DFT results

[r²SCAN+U] NiCoCrO4 (P41): hull distance = 49 meV per atom, density = 5.65 g/cm³
[r²SCAN+U] NaNiP3O9 (R3): average volume per atom = 13.8 Å^3/atom; vs measured: NaNiP3O9 (Pcca): volume = 12.71 Å³/atom (298 K, diffraction)
[r2SCAN] tetragonal ScRhIn2 (I4/mmm): Sc-site V_zz = 0.27 ×10²¹ V/m², electric field gradient asymmetry η at the scandium nucleus = 0.00, Sc quadrupolar coupling constant C_Q (absolute value) = 1.43 MHz, max. NQR freq. (Sc) = 0.306 MHz, Rh-site V_zz = -0.85 ×10²¹ V/m², electric field gradient asymmetry η at the rhodium nucleus = 0.00
[r2SCAN] tetragonal YPdCuSi2 (I-4m2): spectral width of the hyperbolic regime = 0.00 eV, average interband ε₂ between 800 and 2500 nm = 21
[r²SCAN+rVV10] monoclinic Na2SmBiSe4 (P2/m): electron effective mass along b = 0.17 m0, effective mass of electrons at an angle of 14° to the crystallographic a axis = 0.46 m0, electron effective mass in a direction tilted 14 degrees from the perpendicular to the ab plane = 0.61 m0
[r2SCAN] orthorhombic DyPd2Ga (Pnma): Pd-site V_zz = -6.23 ×10²¹ V/m², electric field gradient asymmetry η at the palladium nucleus = 0.77, Pd quadrupolar coupling constant C_Q (absolute value) = 99.4 MHz, max. NQR freq. (Pd) = 27.3 MHz, Ga-site V_zz = 4.93 ×10²¹ V/m², electric field gradient asymmetry η at the gallium nucleus = 0.10
[r²SCAN+U] orthorhombic BiCr2TaO8 (Cmmm): maximum spin moment within an atomic sphere = 2.40 μ_B
[r²SCAN+U] rhombohedral MnTi3(PO4)6 (R3): mean Mn Bader volume = 6.5 Å³, mean Ti Bader volume = 6.7 Å³, mean P Bader volume = 2.8 Å³, mean O Bader volume = 15.9 Å³
[r2SCAN] hexagonal ScTiAl (P6_3/mmc): D(E_F) = 0.44 per eV per atom
[r2SCAN] TaNi2Zn (P4/mmm): Ni quadrupolar coupling constant C_Q (absolute value) = 4.13 MHz, max. NQR freq. (Ni) = 2.06 MHz, Zn-site V_zz = 0.05 ×10²¹ V/m², electric field gradient asymmetry η at the zinc nucleus = 0.00, Zn quadrupolar coupling constant C_Q (absolute value) = 0.144 MHz, max. NQR freq. (Zn) = 0.043 MHz
[r2SCAN] rhombohedral Sr3CaRh8 (R3m): formation energy per atom = -0.31 eV per atom
[r2SCAN] orthorhombic Na3WO4F (Pnma): energy separation between the two highest valence bands = 0.00 eV
[r2SCAN] Zr6CoGa2 (P-62m): J_s = 0.083 T, spin polarization at the Fermi level = -10 %
[r²SCAN shifted to the HSE06 gap] tetragonal Na2BaCeF8 (I-4m2): energy at which direct absorption first reaches 1 per micrometre = 4.77 eV, calculated excess of the optical onset over the energy gap = 0.06 eV, energy at which direct absorption first reaches 10 per micrometre = 4.93 eV, absorption coefficient at 589 nm from direct transitions = 0.00 per μm, maximum theoretical PV efficiency for a 0.5-micrometer-thick absorber (direct absorption only) = 0.0 %
[r2SCAN] monoclinic Ca2Zn3In (Cm): absorption cross section per unit volume of a small sphere in water from 400 to 700 nm = 21 μm²/μm³, absorption cross section per unit volume of a small sphere in water from 700 to 1350 nm = 4.6 μm²/μm³
[r2SCAN] CaMgIn5 (P4/mmm): intensity reflection coefficient at 450 nm = 75 %, intensity reflection coefficient at 550 nm = 77 %, intensity reflection coefficient at 633 nm = 80 %, intensity reflection coefficient at 650 nm = 81 %
[r2SCAN] monoclinic Ca3Al2P4 (C2/c): effective mass of electrons at an angle of 4° to the crystallographic c axis = 0.55 m0, electron effective mass along b = 0.98 m0, electron effective mass at 4° from the normal to the bc plane = 1.5 m0
[r²SCAN shifted to the HSE06 gap] triclinic KLiSeO3·2H2O (P1): index of refraction at 589 nm along a principal axis tilted 27° from a = 1.54, refractive index at 589 nm at 17° to the c axis = 1.60, RI at 589 nm (vibration direction 10° from b) = 1.62
[r2SCAN] tetragonal FeRh2Pt6 (P4_2/mnm): calculated band gap = 0.00 eV
[r2SCAN] trigonal BaSrCu2P2 (P-3m1): modulus of elasticity in shear = 45.3 GPa, tensile modulus = 111 GPa, Poisson's ratio σ = 0.23, density = 5.21 g/cm³, bulk modulus = 67.5 GPa, universal elastic anisotropy index = 0.18
[r2SCAN] tetragonal V6MoMn (P4/mmm): average volume per atom = 13.3 Å^3/atom
[r2SCAN] Y3CuGa2Al3 (P-62m): second-order elastic constant C11 = 142 GPa, second-order elastic constant C12 = 51.1 GPa, second-order elastic constant C13 = 59.0 GPa, second-order elastic constant C33 = 152 GPa, second-order elastic constant C44 = 89.3 GPa
[r²SCAN+U] triclinic Ni9O10 (P-1): second-order elastic constant C45 = 1.6 GPa, second-order elastic constant C46 = 10.6 GPa, second-order elastic constant C56 = -1.8 GPa
[r2SCAN] tetragonal YMo2Fe2 (I4/mmm): reflectance trough wavelength = 670 nm, reflectance R(λ_dip) = 53 %
[r²SCAN+rVV10] rhombohedral InTiTe2 (R3m): calculated band gap including spin-orbit coupling = 0.00 eV
[r2SCAN] monoclinic In4P6N12S (Cm): second-order elastic constant C44 = 23.2 GPa, second-order elastic constant C55 = 94.0 GPa, second-order elastic constant C66 = 68.8 GPa, second-order elastic constant C15 = -9.7 GPa, second-order elastic constant C25 = -3.3 GPa, second-order elastic constant C35 = -7.8 GPa
[r²SCAN+rVV10] orthorhombic Ba2BiFeSe5 (Pnma): electron effective mass = 3.90 m0
[r²SCAN+rVV10] C30H26I2N6Pd (P-1): average volume per atom = 10.6 Å^3/atom
[r2SCAN] orthorhombic La11Pd4Ag9 (Cmmm): 4d orbital population per Ag atom (occupied states) = 9.7, DOS-weighted average of E − E_F over occupied Ag 4d states = -4.96 eV
[r2SCAN] orthorhombic RaFeN3 (Cmcm): splitting between the top valence band and the next same-spin band = 0.49 eV
[HSE06] orthorhombic La2CuInS5 (Pnma): calculated band gap = 1.84 eV
[r²SCAN+rVV10] cubic La3MgO (Pm-3m): 5d orbital population per La atom (occupied states) = 2.2, DOS-weighted average of E − E_F over occupied La 5d states = -1.18 eV, 4f orbital population per La atom (occupied states) = 0.1, DOS-weighted average of E − E_F over occupied La 4f states = -2.04 eV, 2p orbital population per O atom (occupied states) = 4.7, DOS-weighted average of E − E_F over occupied O 2p states = -5.20 eV